Task: estimate the rev-vdW-DF2 result for a neutral Ir vacancy in TaIrRh (space group #194) (calculated in a cell of 36 atoms).
Answer: density of electronic states g(E) within roughly 0.4 eV on either side of the Fermi level 0.598 states/eV per atom

Task: estimate the HSEsol result for a (101̄0)-oriented film of TiV₂ (thickness ≈ 13 Å, Nb substituted for the outermost V).
Answer: density of electronic states g(E) within roughly 0.2 eV on either side of the Fermi level 1.055 states/eV per atom

Q: What does r2SCAN-L give for C-type lutetium pyrosilicate?
A: The theoretical band gap E_g is 4.9 eV.
When Lu2Si2O7 (C2/m) is measured, the optical gap is 7.15 eV (10 K, exciton peak in synchrotron VUV luminescence excitation).

Task: estimate the DFT (PBEsol) result for the (010) face of Ca₂Cu₂Ga (space group #15) (8.3 Å slab).
Answer: surface formation energy 1.0 J m⁻²

Task: estimate the SG4 result for Mg substituting for Cd (site 1 of 2) in CdHgSSe (space group Pm) (1 in 8).
Answer: theoretical electronic gap between occupied and empty levels 0.024 eV

Task: estimate the HSE12 result for the (101̄0) face of Li₂IrSi₃ (space group #194) (8.6 Å slab).
Answer: density of electronic states g(E) within roughly 0.2 eV on either side of the Fermi level 0.141 states/eV per atom

Task: estimate the r2SCAN meta-GGA result for a Re dopant on a S site in beta-gallium(II) sulfide (space group #194) (1/16 substitution).
Answer: theoretical largest energy gap near the Fermi level 0.729 eV and theoretical electronic gap between occupied and empty levels 0.729 eV
In the lab, undoped GaS (P63/mmc) shows a band gap of 2.5 eV.

Task: estimate the DFT-LDA result for Co2PtNi2Al5 (space group P4mm).
Answer: density of electronic states g(E) within roughly 0.4 eV on either side of the Fermi level 0.474 states/eV per atom